Calculated properties

Ba2AuAs in Cmcm
functional: r2SCAN
Bader charge of Au: -0.76 e

MgV₂O₆ (magnesium vanadium oxide) in C2, #5
functional: HSE06
calculated band gap: 4.73 eV

La-Au-Ga compound LaAuGa₂ in Cmcm, #63
functional: r²SCAN+rVV10
formation energy: -0.75 eV/atom

ZnMnO3 in R-3, double counting: following, kelvin: 600
functional: PBEsol+DMFT at 600 K
magnetic ions' share of the states at the poorer edge of that gap: 52 %

CaLa₂Se₄ (calcium lanthanum selenide) in I4̄2d, #122
functional: r²SCAN+rVV10
shear modulus: 33 GPa
Young's modulus: 85 GPa

Rb₂LiVO₄ (rubidium lithium vanadium oxide) in Cmc2₁, #36
functional: r2SCAN
volume: 16.9 Å³/atom
measured: volume 17.05 Å³/atom (diffraction)

CsAgWO₄ (cesium silver tungsten oxide) in I4̄, #82
functional: r²SCAN+rVV10
net magnetic moment: 0.00 μB/atom

MgVO₃ (magnesium vanadium oxide) in Cc, #9
functional: r²SCAN+U fit to orders
magnon bandwidth by the fit to orders: 94 meV
Curie-Weiss temperature by the fit to orders: 98 K
spin-wave stiffness by the fit to orders: 120 meV Å²

Zr₃WOs₃Si₂ (zirconium tungsten osmium silicide) in P6̄2m, #189
functional: r2SCAN
formation energy: -0.65 eV/atom

HgO (mercury oxide) in P4₂/ncm, #138, gap: HSE06, wavelength: 589, thickness: 500
functional: r²SCAN with independent particles and HSE06's gap
electronic permittivity by independent particles: 5.05

Sr₂CoO₃F in Aea2, #41
functional: r2SCAN
net magnetic moment: 0.00 μB/atom

SrCaSi (strontium calcium silicide) in Pnma, #62, temperature: 300, doping: 20
functional: scattering in proportion to the density of states in r²SCAN with spin-orbit coupling
Seebeck coefficient with 10²⁰ electrons per cm³ at 300 K, with scattering in proportion to the density of states: -20 μV/K
Seebeck coefficient with 10²⁰ holes per cm³ at 300 K, with scattering in proportion to the density of states: 136 μV/K

MnGeF₈ in C2/c, #15
functional: r²SCAN+U
volume: 11.8 Å³/atom

beta-BeO
functional: r2SCAN
bulk modulus: 213 GPa
measured: BeO (P63mc): bulk modulus 220.1 GPa (adiabatic)

RbY₂H₆ (rubidium yttrium hydride) in I4/mmm, #139
functional: PBE
density: 3.43 g/cm³
energy above competing phases: 105 meV/atom
cohesive energy: 2.97 eV/atom
states at Fermi level: 0.25 per eV per atom

LiNiFe₄O₈ (lithium nickel iron oxide) in R3m, #160
functional: r2SCAN
density: 4.85 g/cm³
energy above competing phases: 64 meV/atom
cohesive energy: 4.99 eV/atom
states at Fermi level: 0.39 per eV per atom